First-principles data

- Ag5IrSc6 [Immm], neutral antisite silver on the scandium sublattice (next to 7 Ag, 1 Ir and 6 Sc), 24-site supercell: PBEsol electronic DOS in a window of about ±0.4 eV centered on the Fermi energy 0.735 states/eV per atom
- TiGa [I41/amd], (001) surface, 4.8 Å film: CHGNet 0.3.0 (machine-learned potential) surface energy 1.19 J m⁻²
- InNiLa [P31m], cobalt incorporated on the nickel sublattice (6-fold site), substituted fraction x = 1/9: r2SCAN electronic DOS in a window of about ±0.4 eV centered on the Fermi energy 0.741 states/eV per atom
- CuCo7 [R-3m]: OFR2 electronic DOS in a window of about ±0.4 eV centered on the Fermi energy 0.968 states/eV per atom, spin polarization ratio near the Fermi energy -68.79 %, largest atomic spin magnetic moment 1.739 μ_B
- SnFe2Ta [Fm-3m], neutral iron vacancy defect, pure-element reservoirs, 32-atom supercell: PBEsol (remark: not the ground state; doubtful) energy of formation 0.05 eV
- Sn3Pd2 [P6_3/mmc]: PET-OMat-S (machine-learned potential) ΔEf -0.42 eV/atom
- NiCl2 [P63mc], sheet, 2 layers: r2SCAN+rVV10 valence band maximum below the vacuum level 7.26 eV
- Bi2PtSr6 [P-62m], neutral strontium vacancy defect (11-fold site), 27-site supercell: r2SCAN+SOC electronic DOS in a window of about ±0.4 eV centered on the Fermi energy 0.578 states/eV per atom
- NiTeO [P4/nmm]: PBEsol electronic DOS in a window of about ±0.4 eV centered on the Fermi energy 0.723 states/eV per atom
- ordered FeSi0.75Ge0.25 [Im-3m]: LDA (remark: doubtful: it includes the strain energy of another functional's geometry) energy relative to the composition-weighted average of FeSi and FeGe in their Pm-3m forms 30.08 meV per atom
- V6MoFe [P4/mmm]: PBEsol electronic DOS in a window of about ±0.4 eV centered on the Fermi energy 1.034 states/eV per atom
- Sn3PdPt2La2Ca [Amm2], (010) surface, 13.1 Å thin film: vdW-DF2 calculated energy band gap 0.00 eV
- LaNi2Pt2Ga6 [Amm2]: PBEsol electronic DOS in a window of about ±0.4 eV centered on the Fermi energy 0.386 states/eV per atom, VRH shear modulus G 50.84 GPa, Hill-averaged Young's modulus 135.7 GPa, maximum zone-centre phonon frequency ω_max of the modelled cell 231.3 1/cm, Voigt-Reuss-Hill Poisson ratio ν_VRH 0.334, longitudinal sound speed in the polycrystalline material 4.489 km/s
- ordered W0.5Mo0.5AlN2 [P3m1], carbon incorporated on the nitrogen sublattice (next to 4 Al), substituted fraction x = 1/16: r2SCAN ΔE_sub 4.27 eV
- V2Te3 [R-3]: BEEF-vdW (remark: not the ground state) ΔEf -0.30 eV/atom
- Zn3Ta2O8 [C2/c]: HSE06 calculated maximum gap around the Fermi energy 5.464 eV, calculated occupied-unoccupied gap 5.464 eV; vs experiment: band gap = 4.5 eV (powder, UV-Vis diffuse reflectance)